Computed values

Calculations on AgI (silver iodide) [P6₃cm, No. 185] with r²SCAN+rVV10 yield a calculated band-gap energy of 2.01 eV. Experimentally, AgI (phase not stated) has a band gap of 2.8 eV (298 K). Calculations on K17Pb2 [P4/mmm] with DFT (r2SCAN) yield a calculated band-gap energy of 0.00 eV. Calculations on KReO₄ (potassium perrhenate) [I4₁/a, No. 88] with hybrid DFT (HSE06) yield a calculated band-gap energy of 5.87 eV. With DFT-PBE, we obtain for Te (tellurium) [Pm-3m, No. 221] a calculated band-gap energy of 0.00 eV. In experiments on Te (P3121), the band gap is 0.33 eV.